Calculated properties

InGaCdO4 (space group R3m)
functional: HSE
calculated smallest direct gap: 2.259 eV

C2H6Cl5SeTa (space group Cmc21)
functional: PBEsol0+SOC
calculated smallest direct gap: 3.902 eV

CsKOsO4 (space group I-4), on the lattice of CsRbOsO4
functional: SOGGA11-X
calculated smallest direct gap: 4.578 eV

PS2 (space group C2/m)
functional: HSE06+D3
calculated smallest direct gap: 2.169 eV
hole mass (harmonic mean over directions): 0.323 m_e

C4H9PO4Se (space group Pc)
functional: DSH
calculated smallest direct gap: 7.105 eV

CsIrS2 (space group R3m)
functional: GGA-PBEsol
calculated smallest direct gap: 1.395 eV

C5FeO5 (space group C2/c), -1% biaxial strain in the (001) plane
functional: GW (G0W0@r²SCAN)
calculated smallest direct gap: 6.374 eV

wurtzite gallium arsenide (space group P63mc), +3.6% shear strain between [0001] and [1-100]
functional: r²SCAN+D4
calculated smallest direct gap: 0.976 eV
measured: unstrained GaAs (zincblende, F-43m): band gap = 1.4 eV

naphthalene (C10H8)
functional: LDA
calculated smallest direct gap: 3.142 eV
measured: optical gap = 3.9 eV (lowest singlet exciton)

Sn3Ge5Se2Te6 (space group Cm)
functional: TASK
remark: doubtful: the gap is so narrow that the bands may be crossed or inverted
calculated smallest direct gap: 0.229 eV

Zr2Ag2ZnF14 (space group C2/m)
functional: B1WC
calculated smallest direct gap: 1.597 eV

C38H40Cl6N6O2S2 (space group P-1), at 2 GPa
functional: RS-DDH
calculated smallest direct gap: 1.352 eV

Y4Ag4Se3STe4 (space group Pm), +3.6% shear strain between [001] and [010]
functional: GGA-PBEsol
calculated smallest direct gap: 1.456 eV

C28H16N2 (space group C2/c)
functional: SCC-DFTB+LJ (tight binding)
calculated smallest direct gap: 1.901 eV

Rb2AsGeH (space group P21/m)
functional: HSE
calculated smallest direct gap: 0.942 eV

Sn3Pb3S2Te4 (space group Pm), +0.5% uniaxial strain along [100]
functional: HSE
calculated smallest direct gap: 0.349 eV

In2Zn2O5 (space group P-3m1)
functional: GW (G0W0@PBE)
calculated smallest direct gap: 2.029 eV

MgCd2Te3 (space group Imm2)
functional: HSE
calculated smallest direct gap: 2.159 eV

SrTaSbO6 (space group P312)
functional: GGA-PBEsol
calculated smallest direct gap: 3.012 eV

CaSnCl6 (space group R-3), on the lattice of CaTiCl6
functional: SCAN+rVV10
calculated smallest direct gap: 3.470 eV

Sr4MgZnSb4 (space group Cm), +1.5% biaxial strain in the (001) plane
functional: evGW0@r²SCAN
calculated smallest direct gap: 1.431 eV

wurtzite zinc telluride, +1.5% biaxial strain in the (11-20) plane
functional: HSEsol
calculated smallest direct gap: 1.854 eV
measured: ZnTe (P63mc): band gap = 2.3 eV (nanostructure, micro-photoluminescence of single nanowires at room temperature)

Rb4F3Br (space group Pmmm), on the lattice of Cs4F3Br
functional: HSE
calculated smallest direct gap: 5.328 eV

PbSn2Be2Te5 (space group I4mm)
functional: evGW0@r²SCAN
remark: doubtful: the gap is so narrow that the bands may be crossed or inverted
calculated smallest direct gap: 0.328 eV